Calculated properties

MACE-MPA-0 (machine-learned potential) gives body-centered cubic Nb an average volume per atom of 18.2 A^3/atom. When it is measured, the volume is 18.07 Å³/atom (diffraction). PBE0@PBE gives the (100) surface of AlNO4 (I-4) (9.2 Å film) a CBM depth below vacuum of 3.60 eV. r2SCAN gives iron on the cobalt site (Fe_Co) in H4CoO2Cl2 (C2/m, No. 12) (1/4 substitution) a lattice parameter along the a axis of 7.343 Å, a b of 8.437 Å, a c lattice constant of 3.534 Å, a mean dopant–neighbour distance over the 2 closest atoms of 2.058 Å and a relative change in mean atomic volume of 0.363 %. PBEsol predicts that tellurium on the antimony site (Te_Sb) in ordered GaP0.5Sb0.5 (P3m1, No. 156) (1/9 substitution) has a lattice parameter along the a axis of 4.078 Å, a c lattice constant of 6.733 Å, a mean dopant–neighbour distance over the 4 closest atoms of 2.681 Å and a relative change in mean atomic volume of 0.421 %.